Calculated properties

Bi2FeO6Sc (R3)
functional: PBEsol+U
remark: doubtful
average electron effective mass: 2.49 m₀

HfSSe, sheet
functional: HSE06@PBE
ionization energy: 6.12 eV

rock-salt thallous iodide, +1% biaxial strain in the (001) plane
functional: PBE
strain energy: 0.942 meV/atom
⟨σ∥⟩ (tension positive): 0.324 GPa

ordered MoS1.5Se0.5 (P3m1), +1.5% uniaxial strain along [1-100]
functional: rev-vdW-DF2
strain energy: 2.467 meV/atom
uniaxial stress σ (positive in tension): 2.792 GPa

chalcopyrite silver gallium diselenide
functional: PBEsol
volume: 24.3 Å^3/atom
experiment: volume 24.42 Å³/atom (diffraction)

ordered Sn0.5Ge0.5 (P6_3mc)
functional: r2SCAN
aggregate shear-wave velocity VS: 2.553 km s⁻¹
θD from the mean sound velocity: 274.9 K

Ag3In4Sn (Pm)
functional: PET-OMat-S (machine-learned potential)
bulk modulus K: 45 GPa

Cs3NbO8 (I-42m)
functional: MACE-MPA-0 (machine-learned potential)
C44: 11.37 GPa
polycrystalline Poisson's ratio ν (Hill average): 0.326
isotropic aggregate VP: 3.338 km s⁻¹
aggregate shear-wave velocity VS: 1.697 km s⁻¹
θD from the mean sound velocity: 208.6 K

GeHf2V3 (P6_3/mmc)
functional: PBE
formation energy from the elements: -0.28 eV per atom

NbSe4W (P-6m2)
functional: LAK
D(E) averaged from about 0.2 eV below to about 0.2 eV above EF: 0.460 states/eV per atom

ordered GaP0.25As0.5Sb0.25 (Pmm2)
functional: vdW-DF
formation energy from the elements: -0.32 eV per atom

scacchite (manganese dichloride) (R-3m)
functional: HSE03
remark: not the ground state
magnetic moment per atom: 1.67 μ_B/atom